Computed values

K3Na3NO2Br5 [P1, triclinic], compare: mixture / DFT (LDA) / volume in LDA: 24.09 Å³ per atom / formation energy in LDA: -1.514 eV per atom
CaNiH3 [Pm-3m], compare: mixture / DFT (LDA) / volume in LDA: 8.14 Å³ per atom / formation energy in LDA: -0.675 eV per atom; vs measured: volume 8.96 Å³/atom (diffraction)
BiIn3Li [P4mm, tetragonal], compare: mixture / DFT (LDA) / volume in LDA: 23.66 Å³ per atom / formation energy in LDA: -0.166 eV per atom
In3Sr [I4/mcm, tetragonal], compare: mixture / DFT (LDA) / volume in LDA: 25.94 Å³ per atom / formation energy in LDA: -0.380 eV per atom
A15 Ta3Sb, compare: elements / DFT (LDA) / volume in LDA: 17.58 Å³ per atom / formation energy in LDA: -0.150 eV per atom; vs measured: volume 18.24 Å³/atom (diffraction)
AlNa2Si [P4/nmm, tetragonal], compare: mixture / DFT (LDA) / volume in LDA: 23.35 Å³ per atom / formation energy in LDA: -0.060 eV per atom
TbMgNiH4 [P213], compare: mixture / DFT (LDA) (remark: 4f levels left out) / volume in LDA: 9.88 Å³ per atom / formation energy in LDA: -0.521 eV per atom
Cu2Li3SbO6 [C2/m, monoclinic], compare: mixture / DFT (LDA) / volume in LDA: 9.28 Å³ per atom / formation energy in LDA: -1.618 eV per atom / largest moment on an atom in LDA: 0.54 μB
NdLi5B16O28 [P1, triclinic], compare: mixture / DFT (LDA) (remark: 4f levels left out) / volume in LDA: 9.11 Å³ per atom / formation energy in LDA: -2.758 eV per atom
CaY2C6 [C2/m], compare: mixture / DFT (LDA) / volume in LDA: 13.46 Å³ per atom / formation energy in LDA: -0.132 eV per atom
211 MAX phase AlZr2C, compare: mixture / DFT (LDA) / volume in LDA: 16.66 Å³ per atom / formation energy in LDA: -0.703 eV per atom
MoCaTeO6 [P-421m, tetragonal], compare: mixture / DFT (LDA) / volume in LDA: 13.35 Å³ per atom / formation energy in LDA: -2.277 eV per atom
Mo2CuK3O8 [C2/c, monoclinic], compare: mixture / DFT (LDA) / volume in LDA: 14.91 Å³ per atom / formation energy in LDA: -2.091 eV per atom
CsCl-type CaPd [Pm-3m], compare: structure / DFT (LDA) / volume in LDA: 19.84 Å³ per atom / formation energy in LDA: -0.667 eV per atom
KBSe2 [Fddd], compare: mixture / DFT (LDA) / volume in LDA: 23.13 Å³ per atom / formation energy in LDA: -0.585 eV per atom
θ-Al2Cu [I4/mcm, tetragonal], compare: structure / DFT (LDA) / volume in LDA: 14.04 Å³ per atom / formation energy in LDA: -0.189 eV per atom; vs measured: volume 14.96 Å³/atom (diffraction), formation enthalpy -9.75 kcal/mol (298 K)
TlSe-type In0.5Ga0.5Te [I4/mcm, tetragonal], compare: elements / DFT (LDA) / volume in LDA: 27.48 Å³ per atom / formation energy in LDA: -0.254 eV per atom
LiPtAl2 [Fm-3m], compare: mixture / DFT (LDA) / volume in LDA: 13.40 Å³ per atom / formation energy in LDA: -0.877 eV per atom; vs measured: volume 13.44 Å³/atom (diffraction)
CuBe2 [Fd-3m], compare: mixture / DFT (LDA) / volume in LDA: 8.42 Å³ per atom / formation energy in LDA: -0.155 eV per atom
TaK2SbO6 [Fm-3m, cubic], compare: mixture / DFT (LDA) / volume in LDA: 12.22 Å³ per atom / formation energy in LDA: -2.462 eV per atom
ReV2LiO9 [P4/n, tetragonal], compare: mixture / DFT (LDA) / volume in LDA: 13.13 Å³ per atom / formation energy in LDA: -2.289 eV per atom
K2CuAuI4 [Fmm2], compare: mixture / DFT (LDA) / volume in LDA: 33.97 Å³ per atom / formation energy in LDA: -0.714 eV per atom
Cr5B3 [I4/mcm, tetragonal], compare: mixture / DFT (LDA) / volume in LDA: 8.71 Å³ per atom / formation energy in LDA: -0.464 eV per atom; vs measured: volume 9.91 Å³/atom (diffraction), formation enthalpy -248.9 kJ/mol (tetragonal, 298 K)
IrLaP [I41md, tetragonal], compare: structure / DFT (LDA) / volume in LDA: 19.70 Å³ per atom / formation energy in LDA: -1.207 eV per atom